Calculated properties

We ran LDA (VWN) on Sn2Zr2S7Se [No. 156] and found that its calculated largest energy gap near the Fermi level is 0.612 eV and its calculated energy gap between occupied and unoccupied states is 0.612 eV.

When a neutral O interstitial in Cd6SeTe5 [P1] (24-atom cell) is calculated with HSE06, the calculated largest energy gap near the Fermi level is 1.520 eV and the calculated energy gap between occupied and unoccupied states is 1.520 eV.

When Te incorporated on the P sublattice in FePSe [No. 14] (on 1 of 12 sublattice sites) is calculated with HSE06, the calculated largest energy gap near the Fermi level is 0.572 eV and the calculated energy gap between occupied and unoccupied states is 0.000 eV.

We ran PBEsol on Ru4Ge3Si3 [No. 5] and found that its calculated largest energy gap near the Fermi level is 0.302 eV and its calculated energy gap between occupied and unoccupied states is 0.302 eV.

We ran revM06 on BeRbF3 [No. 19] and found that its calculated largest energy gap near the Fermi level is 10.79 eV and its calculated energy gap between occupied and unoccupied states is 10.79 eV.

We ran HSE06 on a neutral native Fr interstitial in AuFr4Cl3 [No. 65] (32 atoms/cell) (remark: doubtful: the moment doesn't fit the electron count, so bands are partly filled on this k-mesh) and found that its calculated largest energy gap near the Fermi level is 3.385 eV, its calculated energy gap between occupied and unoccupied states is 0.000 eV, its total spin magnetic moment of the cell is 0.500 Bohr magnetons and its highest spin magnetic moment among all atomic sites is 0.032 Bohr magnetons.

We ran HSE06+D3(BJ) on In incorporated on the Hg sublattice in HgAt2 [No. 137] (on 1 of 8 sublattice sites) and found that its calculated largest energy gap near the Fermi level is 0.931 eV and its calculated energy gap between occupied and unoccupied states is 0.000 eV.

In experiments on undoped BeSe (adamantine, F-43m), the band gap is 4.3 eV (300 K). When Rh incorporated on the Be sublattice in zinc blende beryllium selenide [No. 216] (on 1 of 27 sublattice sites) is calculated with r²SCAN+D3(BJ), the calculated largest energy gap near the Fermi level is 1.139 eV and the calculated energy gap between occupied and unoccupied states is 0.650 eV.

In experiments on ScVO4 (I41/amd), the optical gap is 3.49 eV (77 K, lowest band of the luminescence excitation spectrum). When ScVO4 [C2/c] is calculated with HSE06, the calculated largest energy gap near the Fermi level is 3.932 eV and the calculated energy gap between occupied and unoccupied states is 3.932 eV.

We ran HSE06 on a neutral Hg vacancy (site 1 of 2) in Cd4Hg2Se5Te [P3m1] (48-atom cell) (remark: doubtful: the run may have ended in a false, metastable or unconverged electronic or spin state) and found that its calculated largest energy gap near the Fermi level is 0.749 eV and its calculated energy gap between occupied and unoccupied states is 0.000 eV.

We ran DD-RSH-CAM on Cl incorporated on the O sublattice (next to 4 Mg and 2 Ni) in NiMgO2 [No. 47] (on 1 of 24 sublattice sites) and found that its calculated largest energy gap near the Fermi level is 1.105 eV, its calculated energy gap between occupied and unoccupied states is 1.042 eV, its total spin magnetic moment of the cell is 1 Bohr magnetons and its highest spin magnetic moment among all atomic sites is 1.818 Bohr magnetons.

When B incorporated on the Be sublattice in BeLi2SiTe4 [No. 82] (on 1 of 4 sublattice sites) is calculated with PBEsol, the calculated largest energy gap near the Fermi level is 1.213 eV and the calculated energy gap between occupied and unoccupied states is 0.000 eV.

We ran PBE0-1/3 on Bi incorporated on the Mo sublattice (site 2 of 2) in Mo2Zn3O9 [No. 11] (on 1 of 4 sublattice sites) and found that its calculated largest energy gap near the Fermi level is 2.174 eV, its calculated energy gap between occupied and unoccupied states is 1.945 eV, its total spin magnetic moment of the cell is 1 Bohr magnetons and its highest spin magnetic moment among all atomic sites is 0.394 Bohr magnetons.

When P incorporated on the N sublattice (next to 1 Ge and 3 Sc) in ZnSc6GeN8 [No. 111] (on 1 of 16 sublattice sites) is calculated with HSE06, the calculated largest energy gap near the Fermi level is 2.731 eV and the calculated energy gap between occupied and unoccupied states is 2.731 eV.

When Rb incorporated on the Ra sublattice in SnZrRa2O6 [No. 225] (on 1 of 8 sublattice sites) is calculated with RS-DDH, the calculated largest energy gap near the Fermi level is 4.721 eV and the highest spin magnetic moment among all atomic sites is 0.044 Bohr magnetons.

We ran r²SCAN on a neutral missing Al atom (site 1 of 4) in Al3P2As [No. 115] (48 atoms/cell) (remark: doubtful) and found that its calculated largest energy gap near the Fermi level is 1.266 eV.

When a neutral missing Ge atom in a sheet of GeTe (germanium telluride) (36 atoms/cell) is calculated with HSE06, the calculated largest energy gap near the Fermi level is 0.867 eV and the calculated energy gap between occupied and unoccupied states is 0.000 eV.

We ran PBEsol on Cd incorporated on the In sublattice in Ga2InN3 [No. 31] (on 1 of 4 sublattice sites) (remark: doubtful: the k-mesh, or the interpolation on it, may be too coarse) and found that its calculated largest energy gap near the Fermi level is 0.383 eV.

When Cr substituting for Hg in Cu2HgSiS4 [Pmn21] (1 in 4) is calculated with DD-PBE0 (remark: doubtful), the calculated largest energy gap near the Fermi level is 1.049 eV.

When AlAg2KF6 [No. 148] is calculated with HSE12, the calculated largest energy gap near the Fermi level is 5.188 eV and the calculated energy gap between occupied and unoccupied states is 5.188 eV.

When HfPbK2Se4 [No. 10] is calculated with HSE06, the calculated largest energy gap near the Fermi level is 1.165 eV and the calculated energy gap between occupied and unoccupied states is 1.165 eV.

We ran HSE06 on Pb7STe6 [C2/m] and found that its calculated largest energy gap near the Fermi level is 1.074 eV and its calculated energy gap between occupied and unoccupied states is 1.074 eV.

Measurements on InSe (P-6m2) find a band gap of 1.31 eV (4 K, near-band-edge photoluminescence peak). We ran DD-r²SCANH on ε-indium monoselenide and found that its calculated largest energy gap near the Fermi level is 1.491 eV and its calculated energy gap between occupied and unoccupied states is 1.491 eV.

We ran HSE06 on Si substituting for P in ThRu4P12 [Im-3] (1 in 24) and found that its calculated largest energy gap near the Fermi level is 0.214 eV and its calculated energy gap between occupied and unoccupied states is 0.000 eV.